Calculated properties

## rhombohedral Zr3CN (R3c, No. 161)
DFT-LDA results
remark: doubtful: it includes the strain energy of another functional's geometry
formation energy: -1.2 eV/atom

## hexagonal zinc silicon nitride (P-6m2, No. 187)
PBE+D3(BJ) results
density of states within about 0.2 eV of the Fermi level: 0.274 states/eV per atom
mean Fermi velocity: 4.970 10⁵ m/s

## Zn2As2O7 (C2/m), +2.4% biaxial strain in the (010) plane
HSE06@PBE results
calculated smallest direct gap: 3.854 eV

## wurtzite mercury(II) telluride, started as Cmc21
PBE+D3 results
formation energy: -0.1 eV/atom
measured: HgTe (F-43m): formation enthalpy -33.9 kJ/mol (298 K)

## Au2Ga (I4/mmm)
r2SCAN meta-GGA results
remark: without LO-TO splitting
highest zone-center phonon frequency: 128 cm-1

## Co2Al5 (P63/mmc), +2.4% biaxial strain in the (0001) plane
DFT (PBE) results
density of states within about 0.4 eV of the Fermi level: 0.308 states/eV per atom

## orthorhombic Ta2CuAgS6 (Cmmm, No. 65)
optB88-vdW results
volume: 20 Å³/atom

## tetragonal Pd3Pt3CoMn (P-4m2, No. 115), -3.6% uniaxial strain along [001], other dimensions held
DFT (PBE) results
density of states within about 0.2 eV of the Fermi level: 1.153 states/eV per atom
spin polarisation near the Fermi level: -25.74 %
largest spin moment on one atom: 3.779 μB
energy relative to the unstrained cell: 16.21 meV/atom
uniaxial stress, positive in tension: -10.04 GPa

## tetragonal RuTiO4 (P-42_1m, No. 113), +1% biaxial strain in the (100) plane
r2SCAN meta-GGA results
calculated band gap: 0.0 eV

## cubic ordered Mg0.75Cd0.25O (Pm-3m, No. 221), -2% biaxial strain in the (001) plane
DFT (PBEsol) results
remark: without LO-TO splitting
highest zone-center phonon frequency: 624 cm-1

## rhombohedral CdB2HfO6 (R-3, No. 148), at 1.5 GPa
DFT (PBE) results
calculated band gap: 4.1 eV

## SrBaHf2O6 (P4/mmm), -1% uniaxial strain along [110]
DFT-LDA results
mean transverse strain: 0.275 %

## rhombohedral Al2CoNi (R3m, No. 160)
PET-OMat-S (machine-learned potential) results
shear modulus (Hill average): 56.08 GPa
Young's modulus (Hill average): 147.1 GPa
elastic constant C11: 186.3 GPa
elastic constant C12: 112.2 GPa
elastic constant C13: 68.34 GPa
elastic constant C33: 308.7 GPa

## CdHgBr2I2 (P-4m2), +3% biaxial strain in the (001) plane
HSE06@PBE results
calculated smallest direct gap: 2.087 eV

## GaAl6Sb7 (I-4m2), +0.5% biaxial strain in the (001) plane
DFT (PBEsol) results
hole mass (harmonic mean over directions): 0.150 m_e
energy relative to the unstrained cell: 0.359 meV/atom
mean in-plane stress, positive in tension: 0.397 GPa

## A-type yttrium sesquioxide, at 2.5 GPa
DFT (PBE) results
remark: without LO-TO splitting
highest zone-center phonon frequency: 495 cm-1
measured: Y2O3 (Ia-3) at ambient pressure: highest zone-centre phonon 592 cm⁻¹ (powder, Raman)